First-principles data

Formula	Symmetry	Case	experiment	Theory	Remark	Result
BaClGeHf	R3m	-	-	PBEsol	-	DOS within ~0.2 eV of EF 0.572 states/eV per atom; average vF 3.877 10⁵ m/s
cubic perovskite HfO3Sr	-	-	-	PBE	-	lowest Γ-point phonon frequency excluding acoustic modes (imaginary reported as negative) -39.76 cm⁻¹; mean high-frequency relative permittivity 4.291; long-wavelength index of refraction (isotropic average) 2.071; refractive index difference ne − no 0.000
Cd3Se4Zn	Pm	P = 8 GPa	-	PBEsol	without LO-TO splitting	ω_max(Γ) 259 cm⁻¹
In4GaAlAs5P	Cm	-	-	PET-OMat-S (machine-learned potential)	-	formation energy -0.28 eV per atom
CdMg3S2Te2	Cmm2	-	-	SevenNet-0 (machine-learned potential)	-	formation energy -0.98 eV per atom
Al2O3	R-3	+1.5% shear deformation between [1-100] and [0001]	-	RPBE	-	strain energy 0.650 meV per atom; shear component of the stress tensor 1.329 GPa
rocksalt HNi	-	-	-	AM05	doubtful	DOS within ~0.2 eV of EF 0.396 states/eV per atom
CoMgO2	P3m1	-	-	PET-OMat-S (machine-learned potential)	not the ground state	bulk modulus B0 119 GPa
As3In8Sb5	Pm	-	-	PBE	-	volume 33.8 Å³ per atom
GeNi2Ru2Si3	Pm	-	-	PBE	doubtful: it includes the strain energy of another functional's geometry	formation energy -0.45 eV per atom
PbCdS2	P3m1	-	-	rSCAN	-	formation energy -0.59 eV per atom
Al3N7Sc2Y2	R-3m	(0001) in-plane biaxial strain of +3.6%	-	PBE	-	volume 11.8 Å³ per atom
Cd2AsCl	R3m	-	-	PBE+D3(BJ)	doubtful: the cell is unstable against strain in DFT	C11 40.28 GPa; C12 58.46 GPa; C13 15.63 GPa; C33 33.05 GPa; C44 4.78 GPa
NbRb3Se4	I-42m	-	-	HSE06@PBE	-	calculated bandgap 3.15 eV
InGaP2	Pmmn	-	-	PBEsol	-	formation energy 0.01 eV per atom
AlInPSb	R3m	(0001) in-plane biaxial strain of -2%	-	r2SCAN+D3(BJ)	-	volume 26.3 Å³ per atom
SiSn	P2/c	-	-	LAK	doubtful: it includes the strain energy of another functional's geometry	formation energy 0.61 eV per atom
BaO4Sn3	-	free-standing 2D crystal	-	BLYP+SOC	-	calculated bandgap 1.72 eV
CuF2	-	free-standing 2D crystal, keeping the AgF2 lattice	-	PBEsol	-	E_vac − E_CBM 6.24 eV
GeSi	P-6m2	biaxially strained by +2.4% in the (10-10) plane, cell otherwise fixed	-	PBE	-	mean NN distance 2.451 Å; smallest first-neighbour distance of silicon 2.427 Å; longest Si–neighbour distance in the first coordination sphere 2.493 Å
D019 GaTi3	-	+4.5% shear deformation between [11-20] and [0001]	-	PBEsol	-	mean NN distance 2.753 Å; smallest first-neighbour distance of titanium 2.746 Å; longest Ti–neighbour distance in the first coordination sphere 2.911 Å
tetragonal BiClO	P4/nmm	-	band gap 3.44 eV (tetragonal, powder, UV-vis diffuse reflectance)	GW (G0W0@PBE)	-	calculated bandgap 3.56 eV
Br6Cs2CuP	P4/mmm	-	-	SevenNet-l3i5 (machine-learned potential)	-	volume 31.2 Å³ per atom
SiGe7	Amm2	+2% uniaxial strain along [010]	-	GFN1-xTB (tight binding)	-	calculated bandgap 0.00 eV
B4InN5	R3m	keeping the GaB4N5 lattice	-	GFN1-xTB (tight binding)	-	calculated bandgap 0.00 eV
monoclinic HfO2	P21/c	-	formation enthalpy -1145 kJ/mol, or -3.955 eV/atom (298 K, Barin thermochemical tables)	PBE	-	formation energy -3.57 eV per atom
Bi3In5	I4/mcm	P = 1 GPa	-	PBE	-	volume 29.1 Å³ per atom
high-temperature tetragonal La2NiO4	-	-	volume 13.52 Å³/atom (diffraction)	PET-OMat-S (machine-learned potential)	-	volume 13.7 Å³ per atom
AsCs4F	R-3m	-	-	SevenNet-0 (machine-learned potential)	doubtful: it relaxed to a cell whose proportions differ from the given one's by over 8%; without LO-TO splitting	ω_max(Γ) 236 cm⁻¹
t-O2Zr	-	-	volume 11.16 Å³/atom (diffraction)	LDA	-	volume 10.7 Å³ per atom
AlBNAs	P-6m2	-0.5% biaxial strain in the (0001) plane	-	PBE+D3(BJ)	-	calculated lowest direct bandgap 0.819 eV
HfO7Sc2Zr	Cmc21	-	-	LDA	-	orientationally averaged effective hole mass (harmonic average) 1.481 m₀